Formula; Symmetry; Theory; Remark; Net magnetic moment [μB/atom]; measured
C15 HfV2; Fd-3m; vdW-DF-cx; -; 0.0; -
hexagonal diiron phosphide; -; LAK; in its own antiferromagnetic order; 0.0; saturation moment per atom 0.9567 μB (hexagonal Fe2P type, magnetisation)
MoOCl₂ (molybdenum oxydichloride); C2/m; r²SCAN+D4; in its own antiferromagnetic order; 0.0; -
alpha-gadolinium; -; B3LYP; -; 7.9; saturation moment per atom 7.63 μB (0 K)
hexagonal MnPtGa; P6₃/mmc; AM05; in its own antiferromagnetic order; 0.0; net moment 1.1 μB/atom (saturated by a field of about 0.5 T along c, from 2 to 50 K, by magnetometry, on a single crystal)
Pd2HfGa; Fm-3m; PBE+D3; -; 0.0; -
monoclinic CuO; C2/c; r²SCAN; in its own antiferromagnetic order; 0.0; -
copper aluminate spinel; -; vdW-DF-cx; -; 0.1; -